Calculated properties

At the PET-OMAD-S (machine-learned potential) level, CaHg2Sb2 [P-3m1] shows an elastic constant C11 of 69.49 GPa, an elastic constant C12 of 39.97 GPa, an elastic constant C13 of 26.67 GPa, an elastic constant C33 of 53.72 GPa and an elastic constant C44 of -1.07 GPa.

According to HSE06, B-Ta2O5 [C2/c] has a volume of 12.0 Å³/atom. In the lab, Ta2O5 (Pmmm) shows a volume of 12.73 Å³/atom (diffraction).

According to r²SCAN, trigonal MgCd2Se3 [P3m1] has a theoretical band gap of 1.47 eV.

According to rev-vdW-DF2, 2H-tin(IV) sulfide (+1.2% [0001]/[11-20] shear strain) has an energy relative to the unstrained cell of 0.106 meV/atom and a shear stress of 0.123 GPa.

According to r²SCAN, VMoAs2 [P-3m1] has a density of states within about 0.2 eV of the Fermi level of 0.571 states/eV per atom, a mean Fermi velocity of 3.284 10⁵ m/s, a Drude plasma energy (mean over directions) of 3.608 eV, a Drude plasma energy (in the basal plane) of 3.408 eV, a Drude plasma energy (along c) of 3.978 eV and a resistivity times mean free path, ρλ (mean over directions) of 14.21 10⁻¹⁶ Ω m².

At the PBEsol+DMFT level, MnP-type nickel monosilicide [Pnma] shows a largest lasting moment of a d shell in the paramagnet of 0.019 μB, a largest instantaneous moment of a d shell of 0.973 μB and a mass enhancement of the quasiparticles of 1.105.

At the PBEsol level, tetragonal InAgCu2Sn8 [I4/mmm] (remark: without LO-TO splitting) shows a highest zone-center phonon of 154 cm-1.

At the GW (G0W0@r2SCAN) level, AlBNP [Pmc21] (-1.5% biaxial strain in the (100) plane) shows a theoretical smallest direct gap of 1.892 eV.

At the HISS level, rhombohedral LiRuF6 [R-3] shows a theoretical band gap of 4.77 eV.

According to r²SCAN, triclinic CsKSb2SSe3 [P1] (-1.5% (001) biaxial strain) has a lattice constant a of 6.823 Å, a lattice constant b of 6.863 Å, a lattice constant c of 7.149 Å, a density of 3.936 g/cm³, a mean distance to the nearest neighbour of 2.746 Å and a shortest distance from Cs to its first shell of neighbours of 3.488 Å.

At the HISS level, rhombohedral CdHg6Te7 [R3m] shows a volume of 34.6 Å³/atom.

According to r²SCAN, cubic NbIrCuAl [F-43m] has a lowest optical phonon at the zone centre (negative if imaginary) of 97.68 cm⁻¹.

At the r2SCAN+D3(BJ) level, monoclinic Sr2SnI6 [C2/m] shows a volume of 44.5 Å³/atom.

At the PET-OMat-S (machine-learned potential) level, Ti2Mo2Rh [I4/mmm] shows a shear modulus (Hill average) of 84.51 GPa, a Young's modulus (Hill average) of 221.2 GPa, an elastic constant C11 of 313.9 GPa, an elastic constant C12 of 146.2 GPa, an elastic constant C13 of 120.6 GPa and an elastic constant C33 of 331.2 GPa.

According to PBEsol, MgHgO2 [C2/c] has a formation energy of -1.55 eV/atom.

At the r²SCAN level, LaAl2GaN4 [Pmm2] shows a hole mass (harmonic mean over directions) of 0.999 m_e.

According to HSE06, rhombohedral Ge3N2 [R-3m] has a density of states within about 0.2 eV of the Fermi level of 0.206 states/eV per atom.

According to AK13, SnGe4O9 [C2] has a hole mass (harmonic mean over directions) of 3.780 m_e.

At the r2SCAN+D3(BJ) level, rhombohedral VSn2Se6 [R-3] (remark: not the ground state; doubtful) shows a density of states within about 0.2 eV of the Fermi level of 0.434 states/eV per atom, a shear modulus (Hill average) of 18.88 GPa, a Young's modulus (Hill average) of 48.33 GPa, an elastic constant C11 of 109.9 GPa, an elastic constant C12 of 33.05 GPa and an elastic constant C13 of 22.45 GPa.

At the PBEsol level, GaAlN2 [P4/mmm] (at 3 GPa) shows a lowest optical phonon at the zone centre (negative if imaginary) of 228.2 cm⁻¹.

At the PBEsol level, orthorhombic Ga3AlSb2As2 [Fmm2] shows a formation energy of -0.20 eV/atom.

According to optB88-vdW, ZrSi2-type hafnium digermanide (-1.5% (010) biaxial strain) has a density of states within about 0.2 eV of the Fermi level of 0.270 states/eV per atom, an energy relative to the unstrained cell of 5.540 meV/atom and a mean in-plane stress, positive in tension of -3.309 GPa.

At the SCAN+rVV10 level, tetragonal Cd2SbI [I-42d] shows a volume of 36.8 Å³/atom.

At the HSEsol level, cubic Mg3Sr [Fm-3m] shows a theoretical band gap of 0.00 eV.

At the PBEsol level, SrMgAl3 [I-4m2] shows an elastic constant C33 of 113.7 GPa, an elastic constant C44 of 46.53 GPa, a Poisson's ratio (Hill average) of 0.200, a longitudinal speed of sound in a polycrystal of 6.060 km/s, a transverse speed of sound in a polycrystal of 3.710 km/s and an elastic Debye temperature of 428.4 K.

According to HISS, orthorhombic NbMo2 [Cmcm] has a lowest optical phonon at the zone centre (negative if imaginary) of 146.4 cm⁻¹.

According to MACE-MPA-0 (machine-learned potential), tetragonal LuScTi4Co6 [I4/mmm] (at a pressure of 5 GPa) has a lowest optical phonon at the zone centre (negative if imaginary) of 79.53 cm⁻¹.

At the PBEsol level, cubic NbPd2Sn [Fm-3m] (remark: without LO-TO splitting) shows a highest zone-center phonon of 154 cm-1.

At the HSE06 level, orthorhombic La2Pd2Sn [Immm] shows a density of states within about 0.2 eV of the Fermi level of 0.245 states/eV per atom.

According to r²SCAN, orthorhombic Al2SSe2 [Imm2] (constrained to the Ga2SSe2 lattice) (remark: without LO-TO splitting) has a highest zone-center phonon of 494 cm-1.

According to MACE-MPA-0 (machine-learned potential), monoclinic Ba3IrO6 [C2/m] (remark: not the ground state) has a volume of 17.5 Å³/atom.

According to r²SCAN, rhombohedral BaCdS2 [R-3m] has a formation energy of -1.38 eV/atom.